BiAuLi₂ (F-43m)
functional: the RPA on formation and cohesion (on PBEsol's orbitals)
cohesive energy by the RPA: 2.62 eV per atom
formation energy by the RPA: -0.45 eV per atom

MgBaI₄ (Pnma)
functional: r²SCAN+rVV10
formation energy: -1.57 eV/atom

Sr₂BaBr₆ (P-31m)
functional: r²SCAN+rVV10
net magnetic moment: 0.00 μB/atom

BeZnS₂ (I-42d), gap: HSE06, wavelength: 589, thickness: 500
functional: r²SCAN with independent particles and HSE06's gap
electronic permittivity by independent particles: 5.15

SnCsI₃ (C2/m)
functional: a learned potential, which relaxed it where DFT didn't
volume, as a learned potential alone relaxes it: 45.82 Å³ per atom
formation energy, as a learned potential alone relaxes it: -1.014 eV per atom
energy above rivals, as a learned potential alone relaxes it: 56 meV per atom

AgAlSi2P4 (I-42m)
functional: r²SCAN+rVV10
formation energy: -0.26 eV/atom

Fe₃NdSr₂O₉ (P-3c1)
functional: r²SCAN+U
remark: 4f moments left out
largest atomic moment: 3.75 μB
magnetisation: 0.00 T
lead of parallel spins over the best other order: -26 meV per magnetic atom

AlCsI₄ (P2₁/c)
functional: HSEsol
calculated band gap: 4.72 eV

inverse spinel Al₂NiO₄ (Imma)
functional: r²SCAN+U
volume: 9.4 Å³/atom

brannerite-type MgV2O6 (C2/m)
functional: r²SCAN+U
density: 3.66 g/cm³
energy above competing phases: 12 meV/atom

ScIr3B2 (P6/mmm)
functional: DFT (r2SCAN)
density: 13.85 g/cm³
cohesive energy: 6.98 eV/atom
states at Fermi level: 0.15 per eV per atom

cubanite (Fe₂CuS₃) (Pnma)
functional: r²SCAN linear response, Monte Carlo
Néel temperature by linear response: 1041 K

CoKO₂ (P4/nmm)
functional: r²SCAN+U
volume: 14.3 Å³/atom
experiment: volume = 14.36 Å³/atom (diffraction)

HgBiS₂Cl (C2/m)
functional: vdW-DF3-opt2
formation energy: -0.48 eV/atom

MnNa₂B₂O₅ (Aea2)
functional: DFT (PBE)
formation energy: -2.04 eV/atom

Li₄TeO₅ (I4/m)
functional: DFT (r2SCAN)
density: 4.26 g/cm³
energy above competing phases: 21 meV/atom
cohesive energy: 4.16 eV/atom

EuO₂H₂ (P-3m1)
functional: DFT (r2SCAN)
formation energy: -1.90 eV/atom

NaInO2 (I-42d)
functional: DFT (PBE)
density: 4.28 g/cm³
energy above competing phases: 110 meV/atom
cohesive energy: 3.92 eV/atom

Co5Be4P (R-3m)
functional: DFT (r2SCAN)
formation energy: -0.34 eV/atom

Pb₂Rb₂Se₃ (I2₁3)
functional: r²SCAN+rVV10
volume: 38.4 Å³/atom

imiterite (HgAg₂S₂) (P2₁/c)
functional: DFT (PBE)
net magnetic moment: 0.00 μB/atom

BiSn₃Pd₂ (R3m)
functional: DFT (r2SCAN)
formation energy: -0.28 eV/atom

Ni₄Zr₃Sb₂As₂ (I-42m)
functional: DFT (r2SCAN)
net magnetic moment: 0.00 μB/atom

SbNOF₆ (R3)
functional: DFT (r2SCAN)
formation energy: -1.86 eV/atom